DFT results

We ran DFT (r2SCAN) on RbTiO2F in Pmm2 and found that its total magnetic moment per atom is 0.00 μ_B/atom.
We ran hybrid DFT (HSE06) on Ag3Fe2O5 in C2/m and found that its Heyd–Scuseria–Ernzerhof (HSE06) energy gap Eg is 1.07 eV.
We ran DFT (r2SCAN) on UNiGe in Pnma and found that its density ρ is 11.41 g/cm^3, its decomposition energy (negative if stable) is -61 meV atom⁻¹, its cohesive energy is 5.18 eV atom⁻¹ and its N(EF) is 0.77 per eV per atom.
We ran DFT (r2SCAN) on NaCo2(PO4)2 in P1 and found that its maximum local magnetic moment is 2.78 μB, its magnetisation μ0M is 0.00 T and its ferromagnetic stabilization energy relative to the lowest competing magnetic order is -4 meV per magnetic atom.
When InBr (Cmcm) is measured, the smallest direct gap is 2.33 eV (2 K, polarised reflection). We ran hybrid DFT (HSE06) on InBr in P4mm and found that its calculated minimum direct energy gap is 1.79 eV.
We ran DFT (r2SCAN) on LiCuFeF6 in C2 and found that its mean atomic volume is 11.3 Å³/atom.
When MnFeS2 in Pna21 is calculated with DFT (r2SCAN), the ΔHf is -0.80 eV atom⁻¹.
When Mn3Cr3Se8 in R-3m is calculated with r2SCAN+rVV10, the calculated Eg is 0.00 eV.
Measurements on NaVO3 (Cc) find a volume of 13.74 Å³/atom (diffraction). When NaVO3 in P4mm is calculated with DFT (r2SCAN), the mean atomic volume is 11.6 Å³/atom.
When Cs3CoO4 in Pmma is calculated with r2SCAN+U, the ΔHf is -1.25 eV atom⁻¹.
We ran DFT (r2SCAN) on KCa2In in Fm-3m and found that its calculated Eg is 0.32 eV.
Experiment gives ThAl3 (P63/mmc) a formation enthalpy of -26.7 kcal/mol (298 K). When ThAl3 in P63/mmc is calculated with DFT (r2SCAN), the ΔHf is -0.43 eV atom⁻¹.
We ran r2SCAN+U on VSbO3 in Pnma and found that its ΔHf is -1.84 eV atom⁻¹.
Experiment gives ScF3 (Pm-3m) a volume of 16.15 Å³/atom (300 K, diffraction). When ScF3 in Fd-3m is calculated with DFT (r2SCAN), the mean atomic volume is 20.1 Å³/atom.
Experimentally, Mn2TeO6 (trirutile, P42/mnm) has a density of 5.72 g/cm³ (powder, X-ray density). When Mn2TeO6 in P312 is calculated with r2SCAN+rVV10, the density ρ is 5.63 g/cm^3, the decomposition energy (negative if stable) is 53 meV atom⁻¹ and the cohesive energy is 4.65 eV atom⁻¹.
When InSBr in Pmn21 is calculated with DFT (r2SCAN), the high-frequency dielectric constant ε∞ (r2SCAN) is 4.23.
In the lab, EuMgF4 (Cmcm) shows a density of 5.21 g/cm³ (X-ray density, X-ray powder diffraction). We ran DFT (r2SCAN) on EuMgF4 in Cmc21 and found that its density ρ is 5.25 g/cm^3, its decomposition energy (negative if stable) is 19 meV atom⁻¹ and its cohesive energy is 5.18 eV atom⁻¹.
When ordered Ba0.5Sr0.5AgAs in P-3m1 is calculated with hybrid DFT (HSE06), the total magnetic moment per atom is 0.00 μ_B/atom.
When Ca2N2(CN2) in C2/m is calculated with DFT (r2SCAN), the total magnetic moment per atom is 0.00 μ_B/atom.
We ran DFT (PBE) on V3OS in Cmcm and found that its density ρ is 5.98 g/cm^3, its decomposition energy (negative if stable) is 223 meV atom⁻¹, its cohesive energy is 5.47 eV atom⁻¹ and its N(EF) is 0.86 per eV per atom.
When Ca13Ni2Zn2 in Immm is calculated with DFT (r2SCAN), the mean atomic volume is 32.8 Å³/atom.
When Li5ZnSnSb in P-6m2 is calculated with hybrid DFT (HSE06), the calculated Eg is 0.00 eV.
We ran DFT (r2SCAN) on CuAl2Cl8 in P21/c (remark: the magnetic order is undecided) and found that its maximum local magnetic moment is 0.58 μB and its magnetisation μ0M is 0.04 T.
We ran r2SCAN+U+rVV10 on ScCrF5 in C2/c (remark: the magnetic order is undecided) and found that its maximum local magnetic moment is 3.04 μB, its magnetisation μ0M is 0.47 T and its ferromagnetic stabilization energy relative to the lowest competing magnetic order is 0.0 meV per magnetic atom.